Computed values

Within MACE-MPA-0+D3(BJ) (machine-learned potential), an atomically thin sheet of NbNaCl6 (space group P21/c, #14) (1 ML) is found to have a cleavage energy Ecl of 0.27 J/m2. Within GGA-PBE, substitutional Tl on the Cd site in CdGeP2 chalcopyrite (1 out of 8) (remark: doubtful: it includes the strain energy of another functional's geometry) is found to have a ΔE_sub of 1.28 eV. Within LDA, a neutral Zn vacancy (site 2 of 4) in 8H-ZnS (S-rich case, periodic cell with 48 atoms) (remark: doubtful: it includes the strain energy of another functional's geometry) is found to have an E_f of 2.46 eV. Within rVV10, an atomically thin sheet of Sn5MgO6 (space group Pmm2, #25) (1 ML) (remark: doubtful: it relaxed to a cell whose proportions differ from the given one's by over 8%) is found to have a cleavage energy Ecl of 0.43 J/m2. A neutral Sn vacancy in SnGe3Te4 (space group Cm, #8) (32-atom simulation cell, with respect to the elemental phases) was studied in GGA-PBE (remark: doubtful: it includes the strain energy of another functional's geometry), where its E_f equals 0.34 eV. The (11-20) surface of Al2PAs (space group R3m) (9.9 Å film) was studied in LDA, where its ionization potential (IP) equals 5.66 eV. Within PET-MAD-S 1.6 (machine-learned potential), the (11-20) surface of Ga2NP (space group P3m1) (3.5 Å film) is found to have a surface energy per unit area of 0.36 J/m2. Within GGA-PBE, Zr4CN3(010) surface (space group C2/m, #12) (8.0 Å slab) is found to have a work function φ of 3.43 eV. hcp Cu was studied in PET-OMAD-S (machine-learned potential), where its V/N equals 11.3 Å3/atom. In the lab, Cu (Fm-3m) shows a volume of 11.49 Å³/atom (180 K, diffraction). Within r²SCAN, substitutional Ag on the Mg site in cubic Mg2Ge (1 out of 32) is found to have a unit-cell parameter a of 6.363 Å, an average bond length at the dopant site (4 nearest neighbors) of 2.812 Å and a relative variation of the volume per atom of -0.190 %. Mg3La (space group Fm-3m) was studied in PET-OMAD-S (machine-learned potential), where its Hill shear modulus equals 17.32 GPa, its modulus of elasticity (Hill average) equals 44.52 GPa, its c11 equals 45.56 GPa, its c12 equals 29.05 GPa, its c44 equals 28.30 GPa and its Poisson's ratio (Hill) equals 0.285. Neutral interstitial Br in Bi2BrI5 (space group Cm, #8) (24-atom simulation cell, with respect to the elemental phases) was studied in r²SCAN+D3(BJ) (remark: doubtful: it includes the strain energy of another functional's geometry), where its E_f equals 0.65 eV. Within GGA-PBE, a neutral S vacancy (3-fold site) in a sheet of Sc4S3Se3 (20-atom simulation cell, with respect to the elemental phases) is found to have an E_f of 3.66 eV. CrTe(001) surface (space group Fm-3m, #225) (8.6 Å slab) was studied in r²SCAN+rVV10, where its work function φ equals 4.01 eV. The (110) surface of TiTaSi4 (space group F222) (6.2 Å film) was studied in SevenNet-l3i5 (machine-learned potential), where its surface energy per unit area equals 2.29 J/m2. Within optB88-vdW+U, substitutional vanadium on the Hf site in Hf2PbSrO6 (space group I-42m, #121) (1 out of 8) is found to have a net spin magnetic moment per cell of 1.002 Bohr magnetons and a maximum local spin moment of 1.135 Bohr magnetons.